Computed values

| Formula | Space group | Case | Functional | Remark | Result | experiment |
|---|---|---|---|---|---|---|
| CdGa | Pnma, #62 | - | r²SCAN | - | volume 21 Å³ per atom | - |
| wurtzite BeO | P63mc | -0.5% biaxial strain in the (0001) plane | LDA | - | volume 7 Å³ per atom | unstrained BeO (P63mc): volume = 6.90 Å³/atom (diffraction) |
| PbZnO<sub>2</sub> | P4mm, #99 | lattice parameters set to SnZnO<sub>2</sub> values | rVV10 | - | mean distance to the nearest neighbour 2.099 Å; mean distance from the Pb site to its 4 nearest neighbours 2.352 Å | - |
| HfTiO4 | P-421m | -0.5% uniaxial strain along [100] | rev-vdW-DF2 | - | hole mass (harmonic mean over directions) 2.187 m_e; energy relative to the unstrained cell 0.111 meV/atom; uniaxial stress, positive in tension -0.688 GPa | - |
| NbWMo2S8 | Pmm2 | - | r2SCAN+D3(BJ) | - | lattice constant a 3.210 Å; lattice constant b 12.20 Å; lattice constant c 5.569 Å; density 5.519 g/cm³; mean distance to the nearest neighbour 2.409 Å; shortest distance from S to its first shell of neighbours 2.399 Å | - |
| NaInBr4 | P3m1 | -1.5% uniaxial strain along [11-20] | r2SCAN+D4 | - | energy relative to the unstrained cell 0.443 meV/atom; uniaxial stress, positive in tension -0.351 GPa | - |
| cubic perovskite LaAlO<sub>3</sub> | - | uniaxial strain ε = -3% along [111] | HSE06@PBE | - | calculated band gap 5.1 eV | unstrained LaAlO3 (perovskite, R-3c): band gap = 5.6 eV |
| Cu<sub>3</sub>Au<sub>5</sub> | I4/mmm, #139 | - | r²SCAN | - | volume 16 Å³ per atom | - |
| TaV<sub>6</sub>N<sub>7</sub> | R-3, #148 | - | rev-vdW-DF2 | - | density of states within about 0.4 eV of the Fermi level 0.692 states/eV per atom | - |
| Mg<sub>2</sub>ZrTiO<sub>6</sub> | Pmm2, #25 | - | GGA-PBEsol | - | lattice constant a 3.804 Å; lattice constant b 7.565 Å; lattice constant c 4.565 Å; density 3.587 g/cm³; mean distance to the nearest neighbour 1.920 Å | - |
| CoSn<sub>3</sub> | P4<sub>2</sub>/mnm, #136 | - | TPSS | - | calculated band gap 0.0 eV | CoSn3 (phase not stated): band gap = 0 eV (metallic, no gap) |
| GaAl3O6 | R3 | -3% uniaxial strain along [0001] | MACE-MPA-0 (machine-learned potential) | - | volume 9 Å³ per atom | - |
| Sc<sub>3</sub>CoC<sub>4</sub> | Immm, #71 | uniaxial strain ε = -1% along [100] | PET-OMat-S (machine-learned potential) | - | energy relative to the unstrained cell 0.757 meV/atom; uniaxial stress, positive in tension -2.212 GPa | - |
| Fe3Co4Ni2Ga3 | P-3m1 | - | GGA-PBE | - | calculated band gap 0.0 eV | - |
| Fe<sub>3</sub>Si | Fm-3m, #225 | - | GGA-PBEsol | - | magnetic moment 1.2 μB per atom | saturation moment per atom = 1.15 μB (D0_3, polycrystal, 300 K, MPMS magnetometry) |
| InAs | P4/mmm | - | HSEsol | - | calculated band gap 0.0 eV | InAs (F-43m): band gap = 0.35 eV (bulk) |
| ordered Zr<sub>0.5</sub>Hf<sub>0.5</sub>O<sub>2</sub> | Cmmm, #65 | lattice parameters set to ZrGeO<sub>4</sub> values | GGA-PBEsol | - | calculated band gap 3.9 eV | - |
| Mn2AuZn | P4/mmm | - | GGA-PBEsol | - | formation energy 0.1 eV per atom | - |
| ordered Sn<sub>0.25</sub>Si<sub>0.75</sub>O<sub>2</sub> | C2, #5 | - | SevenNet-0 (machine-learned potential) | - | bulk modulus 12 GPa | - |
| Pd<sub>3</sub>Au<sub>3</sub>Sn<sub>2</sub> | Amm2, #38 | lattice parameters set to Co<sub>3</sub>Au<sub>3</sub>Sn<sub>2</sub> values | GGA-PBEsol | - | density of states within about 0.2 eV of the Fermi level 0.372 states/eV per atom | - |
| Ti<sub>3</sub>Mn<sub>3</sub>InAs | Amm2, #38 | - | GGA-PBEsol | doubtful | volume 14 Å³ per atom | - |
| Sc<sub>6</sub>Se<sub>2</sub>Te<sub>7</sub> | C2/m, #12 | - | r2SCAN+D3(BJ) | doubtful | electron effective mass 0.54 electron masses | - |
| ZrN | P6<sub>3</sub>/mmc, #194 | +1.5% (0001) biaxial strain | LDA | - | calculated band gap 0.0 eV | unstrained ZrN (phase not stated): band gap = 0 eV (metallic, no gap) |
| Fe<sub>3</sub>CoS<sub>2</sub>Se<sub>2</sub> | Pm, #6 | - | PET-OMat-S (machine-learned potential) | - | volume 13 Å³ per atom | - |
| SiS<sub>2</sub> | Pa-3, #205 | - | HSEsol | - | calculated band gap 0.0 eV | - |
| MgCd<sub>3</sub>S<sub>2</sub>Se<sub>2</sub> | P3m1, #156 | - | PBEsol+D3 | - | elastic constant C13 50.76 GPa; elastic constant C33 93.46 GPa; elastic constant C44 10.44 GPa; Poisson's ratio (Hill average) 0.406; longitudinal speed of sound in a polycrystal 4.108 km/s; transverse speed of sound in a polycrystal 1.631 km/s | - |
| SnNiTe<sub>2</sub> | R-3m, #166 | - | PET-OMat-S (machine-learned potential) | - | lowest optical phonon at the zone centre (negative if imaginary) 66.25 cm⁻¹ | - |
| TiAu3Al8 | C222 | - | WC | - | density of states within about 0.4 eV of the Fermi level 0.404 states/eV per atom | - |
| NbV<sub>3</sub>O<sub>8</sub> | P2/m, #10 | - | GGA-PBEsol | - | formation energy -2.5 eV per atom | - |
| YScGa<sub>2</sub>O<sub>6</sub> | P2<sub>1</sub>/c, #14 | - | LDA | - | electron effective mass 0.38 electron masses | - |
| Cd<sub>3</sub>ZnTe<sub>2</sub>Se<sub>2</sub> | Amm2, #38 | uniaxial strain ε = -3.6% along [001] | r²SCAN | - | calculated band gap 1.0 eV | - |
| Ba<sub>3</sub>V<sub>2</sub>IrO<sub>9</sub> | P6<sub>3</sub>/mmc, #194 | - | PBE+U | - | volume 13 Å³ per atom | - |